Calculated properties

[PBE] antifluorite Na2Se (Fm-3m), -2% uniaxial strain along [001]: strain energy = 1.529 meV/atom, σ (uniaxial, tension positive) = -0.763 GPa
[PBEsol] Sb3BiSe2Te4, 2D sheet: EA = 4.56 eV
[PBE] rhombohedral PbSi5N8 (R-3m, no. 166), keeping the GeSi5N8 lattice: compression modulus = 361 GPa
[SevenNet-l3i5 (machine-learned potential)] TiCoSi4 (Amm2): lowest optical phonon frequency at Γ (imaginary shown as negative) = 100.8 cm^-1
[r2SCAN] NbW2Mo2 (Cm), +1.2% biaxial strain in the (001) plane: density of electronic states g(E) within roughly 0.2 eV on either side of the Fermi level = 0.437 states/eV per atom, strain energy = 5.591 meV/atom, average in-plane normal stress (+ tensile, − compressive) = 4.790 GPa
[HSE06@PBE] monoclinic SiO2 (C2, no. 5), external pressure of 10 GPa: theoretical minimum direct band gap = 7.790 eV [experiment: SiO2 (P42/mnm) at ambient pressure: optical gap 8.75 eV (single crystal, 290 K, optical absorption threshold)]
[MACE-MPA-0 (machine-learned potential)] orthorhombic K2GeAs2 (Ibam, no. 72), +1% isotropic strain within the (001) plane: strain energy = 1.107 meV/atom, average in-plane normal stress (+ tensile, − compressive) = 0.546 GPa
[PBEsol] rhombohedral Mg2STe (R3m, no. 160): compression modulus = 44 GPa
[PBE] GaAlAsSb (R3m), -0.8% biaxial strain in the (0001) plane: theoretical VBM–CBM gap = 0.00 eV
[revPBE+D3(BJ)] trigonal Ga2TeSe (P3m1, no. 156), external pressure of 2 GPa: theoretical VBM–CBM gap = 0.25 eV [experiment: GaTe0.5Se0.5 (alloy, monoclinic, C2/m): band gap 1.8 eV (nanostructure, photoluminescence)]
[PBE] trigonal ScGaN2 (P3m1, no. 156): elastic stiffness constant C33 = 196.9 GPa, elastic stiffness constant C44 = 52.58 GPa, Voigt-Reuss-Hill Poisson ratio ν_VRH = 0.323, polycrystalline longitudinal elastic wave velocity v_l = 7.066 km/s, S-wave velocity of the polycrystalline material = 3.613 km/s, Debye temperature from elastic constants = 509.5 K
[PBEsol] tetragonal TiTaRu2 (P4/mmm, no. 123), under uniaxial strain of +2% in the [001] direction: mean atomic volume = 14.9 Å³/atom
[PBE] B2 NiAl (Pm-3m, no. 221): compression modulus = 159 GPa [experiment: bulk modulus 158 GPa]
[PBEsol] tetragonal Ga3AlAs4 (P-4m2, no. 115): S-wave velocity of the polycrystalline material = 2.939 km/s, Debye temperature from elastic constants = 343.1 K
[PBEsol] monoclinic Ga3ScO6 (Cm, no. 8), keeping the Ga3AlO6 lattice: theoretical minimum direct band gap = 3.115 eV
[r2SCAN+D4] rhombohedral Li3SI (R3, no. 146): lowest optical phonon frequency at Γ (imaginary shown as negative) = 43.76 cm^-1, average ε_∞ = 3.857, direction-averaged n(0) = 1.964, extraordinary minus ordinary refractive index = 0.000
[PBE] ZnPtAs2 (R3m): density of electronic states g(E) within roughly 0.2 eV on either side of the Fermi level = 0.533 states/eV per atom, mean Fermi speed = 5.667 10⁵ m/s
[rev-vdW-DF2] trigonal GeBi4Te7 (P-3m1, no. 164): unit-cell edge length a = 4.395 angstrom, c = 24.09 angstrom, mass density = 7.426 g/cm3, average nearest-neighbour interatomic distance = 3.083 angstrom, minimum distance from Ge to its nearest neighbors = 3.027 angstrom, d_max from Ge to its first coordination shell = 3.027 angstrom [experiment: a = 4.351 Å (trigonal), density 7.61 g/cm³ (hexagonal)]
[PBE] tetragonal MnFeCo (I4mm, no. 107), under uniaxial strain of -1% in the [100] direction: total magnetic moment per atom = 2.05 μ_B/atom
[SevenNet-0+D3(BJ) (machine-learned potential)] trigonal SnSSe (P3m1, no. 156), +0.8% isotropic strain within the (0001) plane: strain energy = 1.000 meV/atom, average in-plane normal stress (+ tensile, − compressive) = 0.848 GPa
[r2SCAN+rVV10] h-BN (P63/mmc): mean atomic volume = 8.9 Å³/atom [experiment: volume 9.04 Å³/atom (diffraction)]
[revTPSS] galena (PbS): theoretical minimum direct band gap = 0.360 eV [experiment: smallest direct gap 0.41 eV (rocksalt, 300 K, direct)]
[LDA (VWN)] InS (R3m), on the lattice of InSe: theoretical VBM–CBM gap = 0.16 eV [experiment: unstrained InS (Pnnm): band gap 1.9 eV (single crystal, 300 K, optical measurements)]
[PBEsol] tetragonal Pb2ZrTiO6 (P4mm, no. 99), +2.4% isotropic strain within the (001) plane: ε_⊥ (normal to the (001) plane) = -3.126 %
[LAK] tetragonal Ca2TaSnO6 (P4/mmm, no. 123): density of electronic states g(E) within roughly 0.2 eV on either side of the Fermi level = 0.393 states/eV per atom
[PBEsol] tetragonal NaBiTi2O6 (P4/mmm, no. 123): elastic stiffness constant C33 = 329.8 GPa, elastic stiffness constant C44 = 80.89 GPa, Voigt-Reuss-Hill Poisson ratio ν_VRH = 0.297, polycrystalline longitudinal elastic wave velocity v_l = 7.109 km/s, S-wave velocity of the polycrystalline material = 3.820 km/s, Debye temperature from elastic constants = 562.4 K
[PBE] cubic BaHfMoO6 (F-43m, no. 216) (remark: doubtful): hole effective mass (harmonic mean over directions) = 1.617 m0
[RPBE] orthorhombic Y2InN3 (Immm, no. 71): theoretical minimum direct band gap = 1.571 eV
[HSE06@PBE] orthorhombic Li2HOCl (Pnma, no. 62), +2.4% isotropic strain within the (001) plane: theoretical VBM–CBM gap = 6.88 eV
[PBE] trigonal MgSnN2 (P3m1, no. 156), -1% isotropic strain within the (0001) plane: strain energy = 2.422 meV/atom, average in-plane normal stress (+ tensile, − compressive) = -2.608 GPa
[r2SCAN] CsCl-type AgCl: mean atomic volume = 19.5 Å³/atom [experiment: AgCl (Fm-3m): volume 21.33 Å³/atom (diffraction)]
[PBEsol] monoclinic NaMgHI2 (P2/m, no. 10): hole effective mass (harmonic mean over directions) = 0.716 m0